LaZnGe₂Si [I4mm] was studied in PBEsol (remark: without LO-TO splitting), where its highest Γ-point phonon frequency equals 324 cm-1.

WMo₂S₂Se₄ [Cm] (+1.2% uniaxial strain along [010]) was studied in r2SCAN+D3(BJ) (remark: without LO-TO splitting), where its highest Γ-point phonon frequency equals 410 cm-1.

LaNb₂Ru₃ [P4/mmm] (+2.4% biaxial strain in the (100) plane, other dimensions held) was studied in PBEsol (remark: without LO-TO splitting), where its highest Γ-point phonon frequency equals 249 cm-1.

Measurements on V2O5 (P21/m) find a highest zone-centre phonon of 1017 cm⁻¹ (powder, Raman spectroscopy). beta-V2O5 [P21/m] was studied in HSE06+D3(BJ) (remark: without LO-TO splitting), where its highest Γ-point phonon frequency equals 1160 cm-1.

Within PBEsol, AgHg2AlO4 [I-42m] (remark: without LO-TO splitting) is found to have a highest Γ-point phonon frequency of 679 cm-1.

Within SevenNet-0 (machine-learned potential), VMn₂ [C2/m] (on the lattice of VMo2) (remark: without LO-TO splitting) is found to have a highest Γ-point phonon frequency of 221 cm-1.

Within r²SCAN, AlB2-type zirconium diboride (+2.25% shear strain between [11-20] and [1-100]) (remark: without LO-TO splitting) is found to have a highest Γ-point phonon frequency of 801 cm-1.

Within PBEsol, Ta3ZrW2 [P4/mmm] (on the lattice of Ta3NbW2) (remark: without LO-TO splitting) is found to have a highest Γ-point phonon frequency of 205 cm-1.

Within r²SCAN, Au2AlBSe4 [I-4] (remark: without LO-TO splitting) is found to have a highest Γ-point phonon frequency of 523 cm-1.

Cd3HgSTe3 [Pm] (at 1.5 GPa) was studied in PBEsol (remark: without LO-TO splitting), where its highest Γ-point phonon frequency equals 259 cm-1.

In₆P₅Sb [C222] was studied in r²SCAN (remark: without LO-TO splitting), where its highest Γ-point phonon frequency equals 324 cm-1.

BaNbBiO6 [P312] was studied in r²SCAN (remark: without LO-TO splitting), where its highest Γ-point phonon frequency equals 689 cm-1.

Within PET-OMat-S (machine-learned potential), Mn₂RhIn [F4̄3m] (on the lattice of Mn2CoIn) (remark: without LO-TO splitting) is found to have a highest Γ-point phonon frequency of 241 cm-1.

Within HSE06, In2PtAg [P4/mmm] (remark: without LO-TO splitting) is found to have a highest Γ-point phonon frequency of 165 cm-1.

NiAs-type IrSn [P63/mmc] (+1.5% biaxial strain in the (11-20) plane) was studied in r²SCAN (remark: without LO-TO splitting), where its highest Γ-point phonon frequency equals 169 cm-1.

Pt₇Ni [Fm3̄m] (+1% biaxial strain in the (001) plane) was studied in r²SCAN (remark: doubtful: the differences between the cells may be largely numerical noise or rounding; without LO-TO splitting), where its highest Γ-point phonon frequency equals 201 cm-1.

La3Y3Hg3Mg2Al [Imm2] was studied in r²SCAN (remark: without LO-TO splitting), where its highest Γ-point phonon frequency equals 228 cm-1.

Within PBEsol, MgHgTe2 [R3m] (remark: without LO-TO splitting) is found to have a highest Γ-point phonon frequency of 243 cm-1.

La₂SbTe [P4/mmm] was studied in PET-OMat-S (machine-learned potential) (remark: without LO-TO splitting), where its highest Γ-point phonon frequency equals 143 cm-1.

Nb₃HfCN₃ [I4mm] was studied in MACE-MPA-0 (machine-learned potential) (remark: without LO-TO splitting), where its highest Γ-point phonon frequency equals 610 cm-1.

CsRbSn₂O₃ [R3̄m] (-2.4% biaxial strain in the (10-10) plane) was studied in HSE06 (remark: without LO-TO splitting), where its highest Γ-point phonon frequency equals 709 cm-1.

Within PBEsol, Ba₂AuSb [P4/mmm] (remark: without LO-TO splitting) is found to have a highest Γ-point phonon frequency of 116 cm-1.

Within PBEsol, CsCl-type LiPd (+1% biaxial strain in the (111) plane) (remark: without LO-TO splitting) is found to have a highest Γ-point phonon frequency of 402 cm-1.

Ti₂ZnN [P6₃/mmc] (+2% biaxial strain in the (0001) plane) was studied in PET-MAD-S 1.6 (machine-learned potential) (remark: without LO-TO splitting), where its highest Γ-point phonon frequency equals 584 cm-1.

Ga₃AlAs₄ [R3m] (on the lattice of Ga3AlP4) was studied in r²SCAN (remark: without LO-TO splitting), where its highest Γ-point phonon frequency equals 425 cm-1.

In experiments on unstrained TaNO (P21/c), the highest zone-centre phonon is 835 cm⁻¹ (powder, Raman at ambient conditions). Within PBEsol, delta-TaNO (+1.5% biaxial strain in the (001) plane, other dimensions held) (remark: without LO-TO splitting) is found to have a highest Γ-point phonon frequency of 770 cm-1.

KMgCuS₂ [P2/c] (at 3 GPa) was studied in HISS (remark: without LO-TO splitting), where its highest Γ-point phonon frequency equals 432 cm-1.

IrIn6 [P4/mmm] (at 4 GPa) was studied in HSE06 (remark: without LO-TO splitting), where its highest Γ-point phonon frequency equals 176 cm-1.

Experiment gives YVO4 (I41/amd) a highest zone-centre phonon of 891 cm⁻¹ (powder, FT-Raman). Within PBEsol, yttrium orthovanadate [I4₁/amd] (remark: without LO-TO splitting) is found to have a highest Γ-point phonon frequency of 900 cm-1.

B₄PAsSb₂ [Amm2] (-1.5% biaxial strain in the (010) plane) was studied in r²SCAN (remark: without LO-TO splitting), where its highest Γ-point phonon frequency equals 718 cm-1.

Within r²SCAN, V₂SiMoC₄ [P3m1] (-1.5% biaxial strain in the (0001) plane) (remark: without LO-TO splitting) is found to have a highest Γ-point phonon frequency of 774 cm-1.

Within r²SCAN, Rb₂ZnH₄ [I4/mmm] (remark: without LO-TO splitting) is found to have a highest Γ-point phonon frequency of 1122 cm-1.